crystal & space group & measured & method & remark & ΔH$_f$ [eV/atom] \\
\hline
La3Te4 & I-43d & - & BEEF-vdW & - & -1.6 \\
hexagonal Ga$_3$Sc$_5$ & P6$_3$/mcm & formation enthalpy = -475 kJ/mol, or -0.616 eV per atom (give or take 0.021, by high-temperature direct synthesis calorimetry) & DFT-HSE06 & - & -0.6 \\
yellow indium(I) chloride & - & formation enthalpy = -186.2 kJ/mol (cubic, 298 K) & SCAN & - & -1.0 \\
Heusler GaVMn$_2$ & Fm$\bar{3}$m & - & vdW-DF2 & - & -0.1 \\
half-Heusler MnNiSb & F-43m & - & revPBE+D3 & D3 may have made this false & -0.2 \\
orthorhombic NaB$_{15}$ & Imma & - & MS2 & - & -0.1 \\
hexagonal Mg$_2$Ca & P6$_3$/mmc & formation enthalpy = -40.2 kJ/mol (Laves phase, 298 K, Sn solution calorimetry) & DFT-PBEsol & - & -0.1 \\
chalcopyrite AgAlSe2 & I-42d & - & DFT-HSE06 & - & -0.8 \\
perovskite barium stannate & - & - & PBE+D3 & - & -2.3 \\
tetragonal TiLi$_2$GeO$_5$ & P4/nmm & - & HSEsol & - & -2.5 \\
B2 CoAl & Pm-3m & formation enthalpy = -26.4 kcal/mol (CsCl type) & DFT-PBE & - & -0.6 \\
CdCl2-type nickel(II) iodide & - & formation enthalpy = -22.4 kcal/mol (298 K) & OFR2 & - & -0.2 \\